DFT results

Compound & Symmetry & System & Theory & Remark & Result & measured \\
\hline
CoRuSc$_{2}$ & P4/mmm & - & HSE06 & - & volume per atom 15.6 Å3/atom & - \\
ordered Mo$_{0.25}$W$_{0.75}$ & P2/m & using the TiW$_{3}$ cell parameters & PBEsol & - & electron-phonon mass enhancement parameter λ 0.304; electronic MFP λ$_{e}$ (T = 300 K) 16.08 nm & - \\
intermetallic Zr2MoRh & P4/mmm & on the lattice of Zr2MoAg & PBEsol & - & electrical resistivity at 300 K 32.9 μΩ cm & - \\
C$_{2}$NbTi & R3m & - & PET-OMat-S (machine-learned potential) & - & volume per atom 11.1 Å3/atom & - \\
LuSc2AlO6 & R3 & - & PBEsol & - & static dielectric constant κ 17.6 & - \\
ZnAlAsS & R3m & +3% biaxial strain in the (10-10) plane & r2SCAN+D3(BJ) & - & computed E$_{g}$^dir 1.410 eV & - \\
Cu$_{3}$Mg$_{2}$Zn & R-3m & - & HSE06 & - & computed bandgap 0.00 eV & - \\
cubic pyrochlore calcium pyrotantalate & - & -3% strain applied along the [111] axis & r2SCAN+SOC & - & volume per atom 12.7 Å3/atom & unstrained Ca2Ta2O7 (Fd-3m): volume 12.67 Å³/atom (diffraction) \\
CoNiGeSi3 & R3m & - & r2SCAN & - & lowest zone-center optical phonon frequency (negative if imaginary) 103.8 cm⁻¹ & - \\
Ag$_{4}$CaPd$_{2}$ & I4/mmm & - & r2SCAN & - & ΔE$_{f}$ -0.24 eV per atom & - \\
hexagonal hafnium diboride & - & - & PBEsol & without LO-TO splitting & highest optical phonon frequency at Γ 822 cm⁻¹ & - \\
Sc2ZrPdCu2Al3 & Amm2 & - & PET-OMat-S (machine-learned potential) & - & volume per atom 17.2 Å3/atom & - \\
As$_{3}$PdZr$_{2}$ & P-4m2 & - & HISS & - & electronic DOS in a window of about ±0.4 eV centered on the Fermi energy 0.285 states/eV per atom & - \\
Ge$_{2}$PbTe$_{3}$ & Cm & - & PBEsol & - & ΔE$_{f}$ -0.16 eV per atom & - \\
CoGaPdTi & F-43m & - & r2SCAN & without LO-TO splitting & highest optical phonon frequency at Γ 247 cm⁻¹ & - \\
ScIr2Pb & Fm-3m & - & r2SCAN & - & volume per atom 17.5 Å3/atom & - \\
ClCuO$_{2}$Sr$_{2}$ & R-3m & - & r2SCAN+rVV10 & - & ΔE$_{f}$ -2.42 eV per atom & - \\
ordered In$_{0.2}$Ga$_{0.8}$P$_{0.6}$Sb$_{0.4}$ & R3m & biaxially strained by +3% in the (0001) plane & SG4 & doubtful: differences from other cells or methods may come from unequal k-meshes, smearings or other settings; without LO-TO splitting & highest optical phonon frequency at Γ 348 cm⁻¹ & - \\
CuNiZr & I4mm & using the TiNiCu cell parameters & AM05+SOC & - & computed bandgap 0.00 eV & - \\
F$_{2}$O$_{6}$P$_{2}$Zr & P-3m1 & biaxially strained by +3% in the (0001) plane & SevenNet-0+D3(BJ) (machine-learned potential) & - & lowest zone-center optical phonon frequency (negative if imaginary) 62.39 cm⁻¹ & - \\
CsLiS & R-3m & - & PBEsol & - & lowest zone-center optical phonon frequency (negative if imaginary) 37.21 cm⁻¹ & - \\
O$_{6}$PbSW & P3 & - & r2SCAN & - & computed bandgap 3.16 eV & - \\
ZrMoSiGe & Pmm2 & - & PBEsol & - & K$_{0}$ 153 GPa & - \\
AuLi$_{2}$NaO & P4/mmm & - & PBEsol & - & directional harmonic mean hole mass ⟨1/m$_{h}$*⟩⁻¹ 0.341 m_e; G$_{H}$ 26.80 GPa; Young's modulus E in the Hill approximation 67.49 GPa; elastic constant C$_{11}$ 79.12 GPa; elastic constant C$_{12}$ 52.84 GPa & - \\
AlBN$_{2}$ & Cm & +1% biaxial strain parallel to (010), zero out-of-plane strain & HSE12 & - & computed bandgap 3.94 eV & - \\
Ga2PSb & Cm & - & HSE06 & - & computed bandgap 0.57 eV & - \\
F$_{6}$LiRu & R-3 & - & PBEsol+DMFT & - & computed bandgap 1.91 eV & - \\
AlCu & P6/mmm & -1.2% uniaxial strain along [1-100] & WC & - & electronic DOS in a window of about ±0.2 eV centered on the Fermi energy 0.306 states/eV per atom & - \\
N$_{6}$Zn & P2$_{1}$/c & biaxially strained by +0.5% in the (100) plane & r2SCAN+rVV10 & - & computed bandgap 3.86 eV & - \\
ZrAuAg2 & Pmm2 & - & WC & - & volume per atom 18.1 Å3/atom & - \\
lanthanum sesquiselenide (La$_{2}$Se$_{3}$) & R-3c & - & r2SCAN+SOC & - & ΔE$_{f}$ -2.28 eV per atom & La2Se3 (I-43d): formation enthalpy -933.5 kJ/mol, or -1.935 eV/atom \\
Pt2Se3Te & P3m1 & - & r2SCAN+D3(BJ) & without LO-TO splitting & highest optical phonon frequency at Γ 222 cm⁻¹ & - \\